DFT results

At the r2SCAN meta-GGA level, SrRuAl₁₁ in No. 12 shows a shear modulus of 49.9 GPa, a Young's modulus of 126 GPa, a Poisson ratio of 0.26, a density of 3.60 g/cm³, a hydrostatic bulk modulus of 86.6 GPa and a universal anisotropy index of 0.37. According to r2SCAN meta-GGA, CaNiSi in No. 129 has a shear modulus of 42.5 GPa, a Young's modulus of 105 GPa, a Poisson ratio of 0.24, a density of 3.82 g/cm³, a hydrostatic bulk modulus of 65.9 GPa and a universal anisotropy index of 0.46. According to r2SCAN meta-GGA, BaPtP in No. 198 has a shear modulus of 33.2 GPa, a Young's modulus of 88.5 GPa, a Poisson ratio of 0.33, a density of 8.51 g/cm³, a hydrostatic bulk modulus of 87.7 GPa and a universal anisotropy index of 0.40. According to r2SCAN meta-GGA, SrFeNiAs₂ in No. 119 has a shear modulus of 32.6 GPa, a Young's modulus of 84.4 GPa, a Poisson ratio of 0.29, a density of 6.16 g/cm³, a hydrostatic bulk modulus of 66.4 GPa and a universal anisotropy index of 0.97. According to r2SCAN meta-GGA, Mn₃GeC in No. 63 has a shear modulus of 83.5 GPa, a Young's modulus of 206 GPa, a Poisson ratio of 0.23, a density of 7.01 g/cm³, a hydrostatic bulk modulus of 127 GPa and a universal anisotropy index of 0.22. According to r²SCAN+rVV10, Hg₃Te₂S in No. 44 has a shear modulus of 13.0 GPa, a Young's modulus of 35.8 GPa, a Poisson ratio of 0.37, a density of 7.83 g/cm³, a hydrostatic bulk modulus of 47.6 GPa and a universal anisotropy index of 1.4. At the r2SCAN meta-GGA level, Sc₄IrCu₃ in No. 166 shows a shear modulus of 45.9 GPa, a Young's modulus of 121 GPa, a Poisson ratio of 0.32, a density of 6.93 g/cm³, a hydrostatic bulk modulus of 112 GPa and a universal anisotropy index of 0.14. At the r2SCAN meta-GGA level, Fe₃Ge in No. 221 shows a shear modulus of 74.0 GPa, a Young's modulus of 194 GPa, a Poisson ratio of 0.31, a density of 8.11 g/cm³, a hydrostatic bulk modulus of 170 GPa and a universal anisotropy index of 1.4. At the r2SCAN meta-GGA level, Mg₅Zn₆ in No. 65 shows a shear modulus of 37.3 GPa, a Young's modulus of 92.6 GPa, a Poisson ratio of 0.24, a density of 4.45 g/cm³, a hydrostatic bulk modulus of 57.8 GPa and a universal anisotropy index of 0.79. At the r2SCAN meta-GGA level, V₂WCr₃ in No. 65 shows a shear modulus of 75.8 GPa, a Young's modulus of 198 GPa, a Poisson ratio of 0.31, a density of 9.38 g/cm³, a hydrostatic bulk modulus of 169 GPa and a universal anisotropy index of 0.81. According to r2SCAN meta-GGA, Ag₄ZnAl₃ in No. 139 has a shear modulus of 25.7 GPa, a Young's modulus of 71.1 GPa, a Poisson ratio of 0.38, a density of 7.43 g/cm³, a hydrostatic bulk modulus of 100 GPa and a universal anisotropy index of 0.31. At the r2SCAN meta-GGA level, YRh₂IrC in No. 123 shows a shear modulus of 81.4 GPa, a Young's modulus of 218 GPa, a Poisson ratio of 0.34, a density of 11.5 g/cm³, a hydrostatic bulk modulus of 221 GPa and a universal anisotropy index of 0.21. According to r2SCAN meta-GGA, Ca₂Rh₂Ga₃Sn in No. 8 has a shear modulus of 33.4 GPa, a Young's modulus of 85.8 GPa, a Poisson ratio of 0.28, a density of 6.44 g/cm³, a hydrostatic bulk modulus of 61.0 GPa and a universal anisotropy index of 1.1. At the r2SCAN meta-GGA level, Pd₂₅Ge₉ in No. 147 shows a shear modulus of 36.5 GPa, a Young's modulus of 102 GPa, a Poisson ratio of 0.40, a density of 10.9 g/cm³, a hydrostatic bulk modulus of 170 GPa and a universal anisotropy index of 0.11. According to r2SCAN meta-GGA, La₈PdAg₂ in No. 12 has a shear modulus of 13.9 GPa, a Young's modulus of 37.1 GPa, a Poisson ratio of 0.34, a density of 6.92 g/cm³, a hydrostatic bulk modulus of 37.5 GPa and a universal anisotropy index of 0.77. At the r2SCAN meta-GGA level, CoMnCr₂Se₆ in No. 146 shows a shear modulus of 36.8 GPa, a Young's modulus of 96.2 GPa, a Poisson ratio of 0.31, a density of 5.92 g/cm³, a hydrostatic bulk modulus of 82.1 GPa and a universal anisotropy index of 0.21. At the r²SCAN+rVV10 level, Fe2NbTe3 in P21/m shows a shear modulus of 20.1 GPa, a Young's modulus of 49.5 GPa, a Poisson ratio of 0.23, a density of 6.74 g/cm³, a hydrostatic bulk modulus of 27.0 GPa and a universal anisotropy index of 2.7. According to r2SCAN meta-GGA, Ru5Sn7 in I4mm has a shear modulus of 56.7 GPa, a Young's modulus of 150 GPa, a Poisson ratio of 0.33, a density of 9.45 g/cm³, a hydrostatic bulk modulus of 142 GPa and a universal anisotropy index of 0.12. At the r2SCAN meta-GGA level, Sc₃Zr₂Cu₃ in No. 71 shows a shear modulus of 39.8 GPa, a Young's modulus of 105 GPa, a Poisson ratio of 0.31, a density of 5.64 g/cm³, a hydrostatic bulk modulus of 92.8 GPa and a universal anisotropy index of 0.15. At the r2SCAN meta-GGA level, TiNi₆Cu in No. 123 shows a shear modulus of 93.4 GPa, a Young's modulus of 244 GPa, a Poisson ratio of 0.30, a density of 8.70 g/cm³, a hydrostatic bulk modulus of 208 GPa and a universal anisotropy index of 0.96. At the r2SCAN meta-GGA level, Fe₈Pt in No. 139 shows a shear modulus of 71.8 GPa, a Young's modulus of 191 GPa, a Poisson ratio of 0.33, a density of 9.67 g/cm³, a hydrostatic bulk modulus of 191 GPa and a universal anisotropy index of 1.6. According to r2SCAN meta-GGA, Ag₂Au₃Zn₄ in No. 12 has a shear modulus of 23.5 GPa, a Young's modulus of 66.3 GPa, a Poisson ratio of 0.41, a density of 12.5 g/cm³, a hydrostatic bulk modulus of 121 GPa and a universal anisotropy index of 11. In the lab, BiS2 (monoclinic high-pressure phase, C2/m) shows a bulk modulus of 35.5 GPa (powder XRD in diamond anvil cell). At the r²SCAN+rVV10 level, BiS₂ in No. 12 shows a shear modulus of 12.1 GPa, a Young's modulus of 31.3 GPa, a Poisson ratio of 0.30, a density of 5.68 g/cm³, a hydrostatic bulk modulus of 23.5 GPa and a universal anisotropy index of 2.1. According to r²SCAN+rVV10, SrYCuTe₃ in No. 63 has a shear modulus of 12.7 GPa, a Young's modulus of 34.8 GPa, a Poisson ratio of 0.37, a density of 5.87 g/cm³, a hydrostatic bulk modulus of 43.3 GPa and a universal anisotropy index of 44.